Computed values

Within r2SCAN, Co3Cu5 [No. 166] is found to have a G of 70 GPa and a Young's modulus of 185 GPa.
Within r2SCAN, V2Ru3Si [No. 164] is found to have a bulk elastic modulus of 270 GPa.
the FePd2Ga7(2 1 1) surface [No. 139] was studied in r2SCAN, where its surface energy γ equals 0.98 J m⁻².
HoCdMnScO6 [No. 216] was studied in r²SCAN+U (remark: 4f moments left out), where its site magnetic moment (max.) equals 2.47 μB, its magnetization equals 0.00 T and its energy change from FM to the most stable non-FM ordering equals -21 meV per magnetic atom.
LiPt2Al [No. 139] was studied in r2SCAN, where its computed band gap equals 0.00 eV.
Sc2SbTe5 [No. 12] was studied in r²SCAN+rVV10, where its computed minimum direct energy gap equals 0.61 eV.
Bi2CoTe5 [P1] was studied in r²SCAN+rVV10, where its mean atomic volume equals 30.9 Å^3/atom.
Within r2SCAN, CaHfO [No. 8] is found to have a D_calc of 7.59 g/cm3, a decomposition energy (negative if stable) of 57 meV atom⁻¹, a cohesive energy (E_coh) of 5.85 eV atom⁻¹ and an electronic DOS g(E_F) of 0.24 per eV per atom.
FePd2Ge3 [Pnma] was studied in r2SCAN, where its mean atomic volume equals 15.3 Å^3/atom.
MgBeH4 [No. 62] was studied in HSEsol, where its net magnetization equals 0.00 μB/atom.
the HfMn3Co3Ru(11-20) surface [No. 166] was studied in r2SCAN, where its surface energy γ equals 2.22 J m⁻².
In experiments on AlN (P63mc), the volume is 10.43 Å³/atom (diffraction). Within r2SCAN, AlN [No. 203] is found to have a mean atomic volume of 17.3 Å^3/atom.
CuAl3O5 [No. 2] was studied in r2SCAN, where its mean atomic volume equals 9.3 Å^3/atom.
Within r2SCAN, YV4O8 [No. 14] is found to have a D_calc of 4.99 g/cm3, a decomposition energy (negative if stable) of -7 meV atom⁻¹, a cohesive energy (E_coh) of 6.44 eV atom⁻¹ and an electronic DOS g(E_F) of 0.18 per eV per atom.
Within r2SCAN, Mn3Ni24Ge5 [No. 123] is found to have a D_calc of 9.07 g/cm3, a decomposition energy (negative if stable) of 5 meV atom⁻¹, a cohesive energy (E_coh) of 4.62 eV atom⁻¹ and an electronic DOS g(E_F) of 0.50 per eV per atom.
Within r2SCAN, CdTh5S4 [No. 166] is found to have a mean atomic volume of 25.2 Å^3/atom.